## 2H-Si0.5Ge0.5 (11-20) surface, 7.9 Å film, hydrogen-capped
HSE06@PBE results
calculated band gap: 2.32 eV
experiment: Si0.5Ge0.5 (alloy, amorphous): optical gap 1.45 eV (film, hydrogenated a-Si,Ge:H, about 50 at.% Ge, glow discharge, Tauc plot)

## orthorhombic lanthanum ditelluride (LaTe2) (Pma2), (100) facet, 15.8 Å film
BLYP results
calculated band gap: 0.00 eV

## monoclinic Br4CaZn (C2/m)
DFT-HSE06 results
calculated band gap: 4.23 eV

## rock-salt tantalum monocarbide (110) surface, 12.6 Å film
DFT-PBEsol results
calculated band gap: 0.00 eV

## rutile germanium oxide (001) surface, 5.8 Å film
DFT-PBE results
calculated band gap: 2.25 eV
experiment: bulk GeO2 (rutile, P42/mnm): band gap 4.68 eV

## tetragonal As2BaNi2 (101) surface, 7.7 Å film
DFT-PBE results
calculated band gap: 0.00 eV
experiment: bulk As2BaNi2 (I4/mmm): band gap 0 eV (metallic, no gap)

## rhombohedral ordered Ba0.5Sr0.5F2 (11-20) surface (R-3m), 4.3 Å film
HSE06@PBE results
calculated band gap: 7.72 eV

## Li2AuGa (F-43m), (110) surface, 6.5 Å film
WC results
calculated band gap: 0.00 eV

## hexagonal S2ScTl (11-20) surface (P6_3/mmc), 5.6 Å film
DFT-r2SCAN results
calculated band gap: 1.61 eV
experiment: bulk S2ScTl (P63/mmc): band gap 1.51 eV (optical)

## CaHF (F-43m), (110) surface, 11.6 Å film
HSE06@PBE results
calculated band gap: 4.94 eV

## orthorhombic F3ISn2 (Cmcm)
HSE06@PBE results
calculated band gap: 2.95 eV

## CoNiGeSi (Pmn21), (010) surface, 10.5 Å film
DFT-PBEsol results
calculated band gap: 0.00 eV

## monoclinic gallia (100) surface, 11.8 Å film
HSE06@PBE results
calculated band gap: 4.18 eV
experiment: bulk Ga2O3 (β, C2/m): optical gap 4.7 eV (single crystal, (100) face, UV transmission)

## trigonal ordered In0.5Ga0.5S (P-3m1)
PBEsol+D3 results
calculated band gap: 1.04 eV

## Cd3SSeTe (Imm2), (010) surface, 4.4 Å film
DFT-PBEsol results
calculated band gap: 1.60 eV

## beta-elemental mercury (110) surface, 13.4 Å film
DFT-PBEsol results
calculated band gap: 0.00 eV
experiment: bulk Hg (β, I4/mmm): band gap 0 eV (a metal, no gap)

## stishovite (silicon dioxide)
r2SCAN+D3(BJ) results
calculated band gap: 6.64 eV
experiment: optical gap 8.75 eV (single crystal, 290 K, optical absorption threshold)

## hexagonal MoN2Ta (11-20) surface (P6_3/mmc), 4.4 Å film
DFT-PBE results
calculated band gap: 0.00 eV

## PtS2Se6Sn3, nanosheet
HSE03 results
calculated band gap: 1.49 eV

## MgZnO2 (P-4m2)
GW (G₀W₀@PBE) results
calculated band gap: 3.28 eV
experiment: Mg0.5Zn0.5O (alloy): band gap 4.5 eV (film)

## cubic zirconium monogermanide (ZrGe) (Fm-3m), (001) facet, 21.6 Å film
DFT-r2SCAN results
calculated band gap: 0.00 eV
experiment: bulk ZrGe (Pnma): band gap 0 eV (metallic, no gap)

## ordered GaTe0.5S0.5, nanosheet
DFT (LDA) results
calculated band gap: 1.62 eV

## Li2CO3 (P21/m)
DFT-PBE results
calculated band gap: 4.97 eV
experiment: Li2CO3 (C2/c): optical gap 7.5 eV (roughly, between 7.1 and 7.6 eV by the onset's assumed shape, at 295 K, by reflection electron energy loss spectroscopy)

## hexagonal ordered In0.5Ga0.5Se (P6_3mc)
HSE06@PBE results
calculated band gap: 1.08 eV